DFT results

DFT-PBE gives monoclinic Ba3Cd2Sb4 [C2/m, monoclinic] (-1% uniaxial deformation along [010]) a theoretical band gap of 0.0 eV.
BLYP gives monoclinic MoO8V3 [C2/m, monoclinic] a theoretical band gap of 0.0 eV.
GFN1-xTB (tight binding) predicts that PbSi2N4 [Imma] has a theoretical band gap of 0.6 eV.
HSE06@PBE gives Cd2Ta2O7 [Fd-3m] a theoretical band gap of 3.6 eV. In experiments on it, the band gap is 3.35 eV.
r2SCAN+SOC gives hexagonal tantalum monophosphide (TaP) [P-6m2, hexagonal] (lattice fixed to that of MoP) a theoretical band gap of 0.0 eV. In the lab, unstrained TaP (I41md) shows a band gap of 0 eV (metallic, no gap).
HSE06@PBE predicts that Cs2InAlCl6 [Fm-3m] has a theoretical band gap of 3.5 eV.
HSE06@PBE gives tetragonal MgO6Sn5 [P4mm, tetragonal] a theoretical band gap of 0.9 eV.
DFT (r2SCAN) predicts that trigonal AlAsGa2P2 [P3m1, trigonal] ((0001)-plane biaxial strain: -2.4%) has a theoretical band gap of 1.4 eV.
LDA (VWN) predicts that δ-Al3Pd2 [P-3m1, trigonal] has a theoretical band gap of 0.0 eV.
PBE+D3 gives CaCdPb [P-62m] (+2% uniaxial strain along [1-100]) a theoretical band gap of 0.0 eV.
GW (G0W0 from PBE) gives hexagonal NaNbS2 [P63/mmc, hexagonal] ((0001)-plane biaxial strain: -2.25%) a theoretical band gap of 1.0 eV.
PW91 gives orthorhombic Ag2AuSn [Pmm2, orthorhombic] a theoretical band gap of 0.0 eV.
DFT-PBE predicts that monoclinic Al2NbO8Ta [Cm, monoclinic] has a theoretical band gap of 3.1 eV.
DFT (LDA) predicts that rock-salt PbSe [Fm-3m] has a theoretical band gap of 0.3 eV. In experiments on it, the band gap is 0.28 eV (cubic).
LDA (VWN) gives fluorite-type SnO2 [Fm-3m] a theoretical band gap of 0.3 eV. In the lab, SnO2 (tetragonal, P42/mnm) shows a band gap of 3.6 eV.
DFT-PBE gives rhombohedral AlBiO3 [R-3c, rhombohedral] a theoretical band gap of 2.5 eV.
DFT-PBEsol gives C15 LaNi2 [Fd-3m, cubic] ((001)-plane biaxial strain: -1.5%) a theoretical band gap of 0.0 eV. In the lab, unstrained LaNi2 (phase not stated) shows a band gap of 0 eV (a metal, no gap).
vdW-DF-cx gives RbAu5 [P6/mmm] a theoretical band gap of 0.0 eV.
WC predicts that A15 Cr3Ge has a theoretical band gap of 0.0 eV. Measurements on Cr3Ge (Pm-3n) find a band gap of 0 eV (A15, a metal, no gap).
DFT-PBEsol gives orthorhombic CuIInP [I212121, orthorhombic] (+3% biaxial strain parallel to (100), zero out-of-plane strain) a theoretical band gap of 0.3 eV.
WC gives RbAuBr4 [P21/c] a theoretical band gap of 1.5 eV.
SCAN predicts that hexagonal nickel monoselenide (pressurized to 7.5 GPa) has a theoretical band gap of 0.0 eV.
PBE+D3(BJ) predicts that beta-zinc metaphosphate (+2% uniaxial deformation along [100]) has a theoretical band gap of 4.9 eV.
r2SCAN0 predicts that tetragonal CO4Si [I41md, tetragonal] has a theoretical band gap of 8.3 eV.
DFT-PBE gives spinel cadmium aluminum oxide a theoretical band gap of 2.7 eV.
DFT-PBE predicts that CsLuC2O6 [C2/c] has a theoretical band gap of 4.3 eV.
GW (G0W0 from LDA) gives InAlAsP [Pmm2] (remark: doubtful: the k-points may have missed a band edge, or a crossing of bands) a theoretical band gap of 1.5 eV.
hybrid DFT (HSE06) gives tetragonal lithium scandium oxide (LiScO2) [P41212, tetragonal] (lattice fixed to that of LiAlO2) a theoretical band gap of 6.2 eV.
HSE06@PBE predicts that Ga8Te3Se3S2 [Cm] has a theoretical band gap of 1.3 eV.
hybrid DFT (HSE06) predicts that HfTiS4 [P21/m] has a theoretical band gap of 1.3 eV.
DFT-PBE gives Na3LiS4 [P-6m2] (-3% uniaxial strain along [0001]) a theoretical band gap of 1.2 eV.
BLYP predicts that tetragonal hafnium(IV) oxide (pressurized to 8 GPa) has a theoretical band gap of 4.6 eV. Experimentally, HfO2 (phase not stated) at ambient pressure has a band gap of 5.8 eV.